Simulation summary

tetragonal VCrO4 (space group P43, no. 78), transition: Curie
functional: r2SCAN+U fit to orders, Monte Carlo
Curie temperature from exchange parameters fitted to energies of magnetic configurations: 67 K

tetragonal Mn3SbN (space group P-4m2, no. 115)
functional: r2SCAN meta-GGA
E(lowest non-FM order) − E(FM): -338 meV per magnetic atom

trigonal Be2ScCN (space group P3m1, no. 156)
functional: HSE06 hybrid DFT
theoretical smallest valence-to-conduction band separation at the same k-point: 2.65 eV

tetragonal PdPbF4 (space group I4/mcm, no. 140)
functional: r2SCAN+rVV10
magnetic moment: 0.0 μ_B/atom

Rb2SrGe4 (space group R3m), temperature: 900, doping: 19
functional: r2SCAN meta-GGA
electron conductivity effective mass at 900 K and a carrier concentration of 10¹⁹ cm⁻³: 0.54 m₀
n-type complexity factor Nv*K* at 900 K and n = 10¹⁹ cm⁻³: 3.1
maximum n-type power factor along the best axis at 900 K (τ = 10 fs): 65.8 μW/(cm K²)
m*_cond (10¹⁹ holes/cm³, 900 K): 2.07 m₀
p-type complexity factor Nv*K* at 900 K and p = 10¹⁹ cm⁻³: 2.1
best-axis power factor S²σ at optimal hole doping at 900 K for a relaxation time of 10 fs: 62.2 μW/(cm K²)

MgBe2H6 (space group I4/mcm)
functional: r2SCAN meta-GGA
theoretical energy gap: 3.0 eV

Tl3Bi4O12 (space group R3)
functional: r2SCAN meta-GGA
formation enthalpy: -1.0 eV/atom

trigonal PtMgTe2Br2 (space group P-3m1, no. 164)
functional: HSE06 hybrid DFT
theoretical energy gap: 0.0 eV

cubic NiMgO2 (space group Fd-3m, no. 227)
functional: r2SCAN+U
site magnetic moment (max.): 1.70 μB
magnetization: 0.63 T
E(lowest non-FM order) − E(FM): 2 meV per magnetic atom

rhombohedral MoSc5S9 (space group R3, no. 146)
functional: r2SCAN meta-GGA
magnetic moment: 0.0 μ_B/atom

tetragonal Fe4CaKAs4 (space group P4/mmm, no. 123)
functional: r2SCAN meta-GGA
theoretical density: 5.00 g/cc
E_coh: 3.78 eV/atom
total DOS at the Fermi energy: 0.56 per eV per atom

cubic ReTa (space group Pm-3m, no. 221)
functional: r2SCAN meta-GGA
formation enthalpy: -0.5 eV/atom

monoclinic CuCsO2 (space group C2/c, no. 15), spin-paired calculation
functional: r2SCAN+U
theoretical density: 4.32 g/cc

tetragonal IrBaSbF (space group P4/nmm, no. 129)
functional: r2SCAN meta-GGA
theoretical density: 8.63 g/cc
energy relative to the most stable decomposition products: 21 meV per atom
E_coh: 5.09 eV/atom
total DOS at the Fermi energy: 0.36 per eV per atom

monoclinic Hg4SiS6 (space group Cc, no. 9)
functional: r2SCANh
average volume per atom: 24 Å3/atom
experimental value: volume 22.96 Å³/atom (diffraction)

monoclinic CoNiLa2O6 (space group P21/c, no. 14)
functional: r2SCAN+U
average volume per atom: 11 Å3/atom